DFT-PBE predicts that corundum-type Mg4Ta2O9 [P-3c1] has a formation energy per atom of -2.8 eV/atom.

optB88-vdW predicts that alpha-BiB3O6 [C2, #5] has a cell volume per atom of 11 Å3/atom. When it is measured, the volume is 11.13 Å³/atom (diffraction).

r2SCANh gives MgB4 [Pnma, #62] a formation energy per atom of -0.2 eV/atom. Measurements on MgB4 (Pnma) find a formation enthalpy of -71.93 kJ/mol, or -0.1491 eV/atom (calorimetry).

r2SCAN, at 300 K with vibrations gives hcp Sc [P63/mmc] a cell volume per atom of 25 Å3/atom. As measured, it has a volume of 24.97 Å³/atom (diffraction).

r2SCANh gives β-ThSi2 a formation energy per atom of -0.6 eV/atom. As measured, it has a formation enthalpy of -174.1 kJ/mol (hexagonal, 298 K).

PBE0 predicts that Sn2Mn [I4/mcm, #140] has a lattice parameter a of 6.947 Å and a unit-cell parameter c of 5.533 Å. Measurements on it find a = 6.66 Å (tI12).

DFT-HSE06 gives SnNb2O6 [C2/c] a formation energy per atom of -2.4 eV/atom.

SCAN predicts that B1 LiCl has a formation energy per atom of -2.1 eV/atom. As measured, it has a formation enthalpy of -408 kJ/mol, or -2.11 eV/atom (cubic).

revPBE predicts that FeNbSb [F-43m, #216] has a longitudinal sound velocity of 5.61 km s⁻¹, a S-wave velocity V_S of 3.05 km s⁻¹ and a Debye temperature of 386 K. As measured, it has a Debye temperature of 375 K (polycrystal, calorimetric, C/T vs T² fit below 11 K).

B3LYP gives fayalite (Fe2SiO4) a lattice parameter a of 10.623 Å, a b-axis length of 6.119 Å and a unit-cell parameter c of 4.862 Å. Experimentally, Fe2SiO4 (Pnma) has a = 10.39, b = 6.055, c = 4.798 Å (296 K, diffraction, on the paper's own axes).

DFT-r2SCAN predicts that blue gold (In2Au) has a bulk elastic modulus of 68 GPa.

r2SCANh gives GdVO4 [I41/amd] a C33 of 323 GPa, a C44 of 47.4 GPa and a C66 of 14.8 GPa.

r2SCAN0 predicts that Pb2V3O18Se5 [Pnma, #62] has a formation energy per atom of -1.6 eV/atom.

G₀W₀@r2SCAN gives NaSb [P2_1/c, #14] (based on the r²SCAN-rVV10 crystal structure) a theoretical E_gap of 1.1 eV. When it is measured, the band gap is 0.82 eV.

DFT-HSE06 gives V2CAs MAX phase a formation energy per atom of -0.6 eV/atom.

r2SCANh predicts that Ba5B3O9F [Pnma, #62] (structure relaxed at the r²SCAN level) has a theoretical E_gap of 5.5 eV. In the lab, it shows an optical gap of 5.3 eV (orthorhombic, Sr5(BO3)3F type, single crystal, 300 K, optical absorption).

rVV10 predicts that zincblende MnS has a cell volume per atom of 20 Å3/atom. Measurements on it find a volume of 21.95 Å³/atom (diffraction).

r2SCAN0 predicts that Cr3B4 [Immm, #71] (remark: in its own antiferromagnetic order) has a magnetization M of 0.0 Bohr magnetons per atom.

BLYP predicts that C14 Mn2Hf [P6_3/mmc, #194] has a spin magnetic moment of Hf of 0.02 μB and a spin magnetic moment of Mn of 1.36 μB.

DFT-HSE06 gives TlTaS3 [Pnma] a cell volume per atom of 24 Å3/atom. As measured, it has a volume of 22.97 Å³/atom (diffraction).

PBE0 gives KYTe2O6 [Pnma, #62] a lattice parameter a of 13.725 Å, a b-axis length of 5.996 Å and a unit-cell parameter c of 8.819 Å. When KYTe2O6 (Pnma) is measured, a = 13.563, b = 5.991, c = 8.56 Å (298 K, diffraction, on the paper's own axes).

HSE06+D3 gives InI [Cmcm, #63] a cell volume per atom of 34 Å3/atom. Measurements on it find a volume of 37.20 Å³/atom (diffraction).

revPBE gives Heusler SnTiCo2 [Fm-3m, #225] a cell volume per atom of 14 Å3/atom. Experimentally, it has a volume of 14.02 Å³/atom (diffraction).

r2SCAN+D4 predicts that 3R-InSe has a lattice parameter a of 4.029 Å and a unit-cell parameter c of 25.462 Å. As measured, InSe (R3m) has a = 4, c = 24.946 Å (γ-3R, single crystal).

revPBE gives NiSO4·H2O [C2/c] a spin magnetic moment of Ni of 1.61 μB.

MS2 gives ilmenite TiMgO3 a lattice parameter a of 5.051 Å and a unit-cell parameter c of 13.846 Å. As measured, TiMgO3 (R-3) has a = 5.054, c = 13.905 Å (geikielite, powder, 298 K, after cooling from 890 C, X-ray diffraction).

DFT-r2SCAN gives filled skutterudite Ru4CeSb12 a spin magnetic moment of Ce of 1.04 μB.

optB86b-vdW gives PdMn [Pm-3m, #221] a cell volume per atom of 14 Å3/atom. Measurements on it find a volume of 15.63 Å³/atom (diffraction).

r2SCAN+U gives CrLiGe2O6 pyroxene a bulk elastic modulus of 110 GPa.

DFT-r2SCAN predicts that NaCl-type LiBr has a TO phonon frequency at Γ of 158 cm⁻¹. Experimentally, it has a zone-centre TO phonon of 170.9 cm⁻¹ (300 K).

DFT (LDA) predicts that thortveitite-type Mn2P2O7 [C2/m] has a formation energy per atom of -2.1 eV/atom.

HSE06, corrected for spin-orbit coupling predicts that WNa3O4Cl [P4/nmm, #129] has a theoretical direct band gap of 6.28 eV.